Calculated properties

According to DFT (r2SCAN), Li2 Pb1 Tl1 (Fm-3m, no. 225) has a longitudinal speed of sound in a polycrystal of 2.437 km/s, a transverse speed of sound in a polycrystal of 1.191 km/s and an elastic Debye temperature of 143.5 K.
At the DFT (PBE) level, Se2 Te3 Zn5 (R3m, no. 160) shows an energy of formation of -0.54 eV/atom.
At the DFT (PBE) level, CoPd (R-3m) shows a net moment of 1.08 μB/atom. When CoPd (alloy, Fm-3m) is measured, the saturation moment per atom is 1.165 μB (magnetic induction).
According to MACE-MPA-0 (machine-learned potential), CaB6 (Pm-3m) has a shear modulus (Hill average) of 56.53 GPa, a Young's modulus (Hill average) of 150.5 GPa, an elastic constant C11 of 342.8 GPa, an elastic constant C12 of 51.49 GPa, an elastic constant C44 of 26.24 GPa and a Poisson's ratio (Hill average) of 0.331. As measured, it has a Young's modulus of 451 GPa (CaB6 type).
At the r2SCAN+rVV10 level, NiAs-type MoN (P63/mmc) (+3% uniaxial strain along [11-20]) shows a density of states within about 0.2 eV of the Fermi level of 0.454 states/eV per atom and a mean Fermi velocity of 7.068 10⁵ m/s.
According to GFN1-xTB (tight binding), w-BN ((0001) biaxial strain, ε = +1%) has a computed band gap of 9.42 eV. As measured, unstrained BN (hexagonal, P63/mmc) has a band gap of 5.95 eV (single crystal, direct, estimated from experiment).
At the DFT (r2SCAN) level, Ag1 Au2 Cu1 Sn2 (Cmcm, no. 63) ((001) biaxial strain, ε = +1.2%) shows a density of states within about 0.4 eV of the Fermi level of 0.314 states/eV per atom and a mean in-plane stress, positive in tension of 1.400 GPa.
According to PET-OMAD-S+D3(BJ) (machine-learned potential), Cu2InAlO4 (P-3m1) (+2% biaxial strain in the (10-10) plane, other dimensions held) (remark: without LO-TO splitting) has a top optical phonon of 703 cm-1.
According to DFT (PBE), O2 Pd1 (I4<sub>1</sub>/amd, no. 141) (under uniaxial strain of -1.5% in the [001] direction, other dimensions fixed) has a density of states within about 0.2 eV of the Fermi level of 0.589 states/eV per atom, an energy relative to the unstrained cell of 2.279 meV/atom and a uniaxial stress, positive in tension of -3.270 GPa.
According to PBE+rVV10L+U, CaCo2O4 (Cmcm) (remark: doubtful: it includes the strain energy of another functional's geometry) has an energy relative to the Pnma structure of 113.6 meV/atom.
At the DFT (PBE) level, O6 Pb1 Ru2 Sr1 (P4/mmm, no. 123) (remark: doubtful) shows a density of states within about 0.2 eV of the Fermi level of 0.461 states/eV per atom and a largest spin moment on one atom of 1.268 μB.
At the SevenNet-0 (machine-learned potential) level, HfMoN2 (Pmm2) shows a shear modulus (Hill average) of 112.0 GPa, a Young's modulus (Hill average) of 302.7 GPa, a Poisson's ratio (Hill average) of 0.351, a longitudinal speed of sound in a polycrystal of 6.495 km/s, a transverse speed of sound in a polycrystal of 3.115 km/s and an elastic Debye temperature of 470.7 K.
According to DFT (PBE), Au2 Cu1 In1 Sn1 (P3m1, no. 156) ((11-20) biaxial strain, ε = -4.5%) has a density of states within about 0.2 eV of the Fermi level of 0.322 states/eV per atom, an energy relative to the unstrained cell of 18.29 meV/atom and a mean in-plane stress, positive in tension of -3.485 GPa.
At the DFT (PBEsol) level, β-quartz SiO<sub>2</sub> (-4.5% [1-100] uniaxial strain) shows a lattice constant a of 4.924 Å, a lattice constant c of 5.692 Å, a density of 2.442 g/cm³, a mean distance to the nearest neighbour of 1.612 Å, a shortest distance from O to its first shell of neighbours of 1.610 Å and a longest distance from O to its first shell of neighbours of 1.617 Å. As measured, unstrained SiO2 (β-quartz, P6222) has a = 4.997, c = 5.458 Å (high-temperature phase, listed with 575 C) and a density of 2533 kg/m³ (high-temperature phase).
At the MACE-MPA-0 (machine-learned potential) level, Pd5NiGe3 (Amm2) (+1.2% uniaxial strain along [010]) shows a volume of 15.0 Å³/atom.
According to DFT (r2SCAN), LiBiO3 (R-3c) (at 5 GPa) has a mean electron mass of 0.56 m_e.